Calculated properties

crystal; symmetry; case; method; remark; result; measured
HgMgNa₂F₆; R3; -; optB86b-vdW; doubtful: it includes the strain energy of another functional's geometry; ΔHf -2.69 eV atom⁻¹; -
rubidium hexaiodoplatinate; Fm3̄m; -; rev-vdW-DF2; -; calculated min. direct gap 0.223 eV; optical gap 1.33 eV (powder)
Si₃C₂; Cm; -0.8% isotropic strain within the (001) plane; DFT-HSE06; -; "N(E) within ~0.2 eV of EF 0.111 states/eV per atom; strain energy 1.471 meV per atom; average in-plane normal stress (+ tensile, − compressive) -2.558 GPa"; -
CrV₄; R3̄m; -; DFT (LDA); -; N(E) within ~0.2 eV of EF 1.394 states/eV per atom; -
TaLaCa₂O₆; C2/m; strained +1.12% in shear between [100] and [010]; DD-r²SCANH+SOC; -; calculated min. direct gap 6.155 eV; -
Na2RbRhCl6; R3; -; DFT-HSE06; -; "theoretical density 2.665 g cm⁻³; average nearest-neighbor distance ⟨dNN⟩ 2.530 angstrom; cell length a 6.994 angstrom; unit cell dimension c 19.73 angstrom; ⟨dNN⟩ (Rb site, 6-fold coordination) 3.244 angstrom"; -
LiZnAs; P63mc; -; DFT-r2SCAN; -; "theoretical density 4.919 g cm⁻³; average nearest-neighbor distance ⟨dNN⟩ 2.560 angstrom; cell length a 4.136 angstrom; unit cell dimension c 6.710 angstrom; ⟨dNN⟩ (Zn site, 7-fold coordination) 2.634 angstrom"; LiZnAs (zincblende, F-43m): density 4.58 g/cm³
Ag₄AuRh; Pmmm; -; BLYP; doubtful: it includes the strain energy of another functional's geometry; ΔHf 0.21 eV atom⁻¹; -
CuK₄RbO₂Te; P4/mmm; -; MGGAC; doubtful; hole eff. mass (directional harmonic avg.) 3.618 mₑ; -
BiNb₃TaN₃; Cm; -; PET-OMAD-S (machine-learned potential); -; ΔHf -0.63 eV atom⁻¹; -
PtTe2; P-3m1; +0.5% uniaxial strain along [11-20]; DFT (LDA); -; minimum optical phonon frequency ω_min at the Γ point (imaginary modes negative) 101.7 1/cm; -
ZnRbKSe₂; Ima2; -; r²SCAN+D3(BJ); doubtful; hole eff. mass (directional harmonic avg.) 1.623 mₑ; -
Hg₂BeSe₂Te; Imm2; -; DFT-PBEsol; -; minimum optical phonon frequency ω_min at the Γ point (imaginary modes negative) 25.29 1/cm; -
AlW; Fd3̄m; -; DFT-PBEsol; doubtful: two programs disagree under PBEsol; λ 0.271; -
PbSiC; P3̄m1; -; PET-OMat-S (machine-learned potential); without LO-TO splitting; top zone-centre optical mode 1427 1/cm; -
chalcopyrite cadmium silicon phosphide; -; P = 0.5 GPa; evGW0@r²SCAN; -; calculated min. direct gap 1.922 eV; CdSiP2 (chalcopyrite, I-42d) at ambient pressure: smallest direct gap 2.71 eV (90 K, thermoreflectance)
Mo₂Ti; Cmme; -; DFT-r2SCAN; -; "N(E) within ~0.2 eV of EF 1.153 states/eV per atom; intraband plasma frequency ωp (isotropic average) 5.663 eV; direction-averaged resistivity scaling figure of merit (ρ0λ) 7.275 10⁻¹⁶ Ω m²"; -
ZnZr₂N; R3̄m; -; RPA@r²SCAN; doubtful: it includes the strain energy of another functional's geometry; ΔHf -1.01 eV atom⁻¹; -
Mg₂Pb₄S₃Se₃; C2/m; -; DFT-r2SCAN; doubtful; me* 0.24 mₑ; -
ScNaSeTe; R3m; -; revPBE0; -; V/N 26.4 Å3/atom; -
SbSI; C2/m; -; HSE06+D3(BJ); -; calculated band gap 1.83 eV; SbSI (paraelectric orthorhombic Pnma): band gap 1.89 eV (single crystal, 300 K, optical absorption spectroscopy)
Al₃In₂PAs₄; I4̄m2; P = 8 GPa; DFT-PBEsol; without LO-TO splitting; top zone-centre optical mode 449 1/cm; -
AlScN₂; C2/m; -; DFT-r2SCAN; -; V/N 11.6 Å3/atom; -
BiSrF₅; C2/c; -; PET-MAD-S 1.6+D3(BJ) (machine-learned potential); -; V/N 14.2 Å3/atom; -